DFT results

ordered Mg₀.₄Cd₀.₄Hg₀.₂Te (space group R3m) by DFT (r2SCAN) -> cell volume per atom 35 Å3/atom
Pb₆Se₃S₂ (space group C2/m) by MS-B86bl -> cell volume per atom 30 Å3/atom
Sc₂ZnSeS₃ (space group Cm) by hybrid DFT (HSE06) -> calculated energy gap 3.2 eV
Cu₂BaO₂ (space group I4₁/amd) by DD-RSH-CAM -> calculated direct gap E_g,dir 3.509 eV
Pt₂ZrS₅Se (space group P3m1) by DFT (LDA) (remark: doubtful: the gap is so narrow that the bands may be inverted) -> electron effective mass 0.45 m_e
Li₄CaP₂ (space group R-3m) by DFT-PBEsol -> cell volume per atom 16 Å3/atom
ReTaS₂Se₂ (space group P3m1) by DFT (LDA) -> density of states within about 0.2 eV of the Fermi energy 0.705 states/eV per atom
V4NbGe4 (space group I4/m) by r2SCAN+SOC -> calculated energy gap 0.0 eV
TiAg₃KSe₄ (space group P-43m) by GAM (remark: without LO-TO splitting) -> top zone-centre optical mode 283 cm^-1
InAlGa2P4 (space group Pmm2) by PET-MAD-S 1.6+D3(BJ) (machine-learned potential) -> cell volume per atom 21 Å3/atom
NiIrSrBaO₆ (space group F-43m) by DFT-PBEsol -> formation energy per atom -1.7 eV/atom
Sn₄AuAgNi₄Pd₂ (space group Immm) by DFT-PBEsol -> cell volume per atom 17 Å3/atom
Y₂O₂Te (space group I4/mmm), ε_[100] = +1.6%, uniaxial by SevenNet-l3i5 (machine-learned potential) -> cell volume per atom 20 Å3/atom
Ti2Hf3CN4 (space group P-6m2) by hybrid DFT (HSE06) -> calculated energy gap 0.0 eV
akimotoite (MgSiO₃) by M06 -> calculated direct gap E_g,dir 9.301 eV [expt.: MgSiO3 (enstatite, Pbca): band gap 8.8 eV (300 K, normal-incidence specular reflectance)]
AsNO (space group Cc) by PET-OMAD-S+D3(BJ) (machine-learned potential) -> cell volume per atom 15 Å3/atom
AlGaNbTi (space group Pmmm), (100) in-plane biaxial strain of +2% by hybrid DFT (HSE06) -> calculated energy gap 0.0 eV
Cs2ScCl5 (space group P4/mmm) by SCAN+rVV10 -> calculated direct gap E_g,dir 3.976 eV
Ti₂NiTa (space group P4/mmm) by hybrid DFT (HSE06) -> cell volume per atom 16 Å3/atom
In₂Cu (space group Fm-3m) by WC -> calculated energy gap 0.0 eV
NiTiGe (space group P-6m2), using the TiIrGe cell parameters by hybrid DFT (HSE06) -> calculated energy gap 0.0 eV
AlGaNP (space group R3m) by MACE-MPA-0 (machine-learned potential) -> cell volume per atom 16 Å3/atom
CoRhP (space group F-43m) by DFT (r2SCAN) -> density of states within about 0.2 eV of the Fermi energy 0.394 states/eV per atom, average v_F 6.748 10⁵ m/s
Ag₂Ti (space group P6/mmm) by DFT (r2SCAN) -> density of states within about 0.2 eV of the Fermi energy 0.795 states/eV per atom, average v_F 4.040 10⁵ m/s, orientationally averaged unscreened plasma frequency 4.769 eV, ħω_p,ab 4.230 eV, intraband plasma energy for polarisation parallel to the c axis 5.697 eV, direction-averaged resistivity scaling figure of merit (ρ_0λ) 9.906 10⁻¹⁶ Ω m²
Sr₆SeSTe₄ (space group C2/m) by DFT (r2SCAN) -> orientationally averaged electronic relative permittivity ε_r,∞ 5.109, polarization-averaged long-wavelength refractive index 2.260
Ni₆NbSi (space group P-6m2), using the NbNi₆Ga cell parameters by DFT-PBEsol -> intrinsic resistivity at 300 K 21 micro-ohm cm
ordered PbS₀.₂₅Se₀.₅Te₀.₂₅ (space group P4/mmm) by DFT-PBEsol -> lowest optical phonon frequency at Γ (imaginary shown as negative) -42.98 cm^-1
PbPdF₆ (space group R-3), (0001) in-plane biaxial strain of +1% by DFT (r2SCAN) (remark: without LO-TO splitting) -> top zone-centre optical mode 557 cm^-1
VS₂ (space group Pa-3), using the MnS₂ cell parameters by DFT (LDA) -> magnetic moment per atom 0.9 μB/atom
Al₃P₂As (space group P-4m2), at 2 GPa by DFT-PBEsol -> calculated direct gap E_g,dir 1.243 eV
TiW₃ (space group Pmm2), using the W₃Mo cell parameters by DFT (r2SCAN) -> intrinsic resistivity at 300 K 62 micro-ohm cm
ordered MoSe₁.₅Te₀.₅ (space group P-6m2) by PBEsol+DMFT -> calculated energy gap 0.3 eV [expt.: MoSe1.5Te0.5 (alloy, P63/mmc): optical gap 1.42 eV (1 layer, photoluminescence peak)]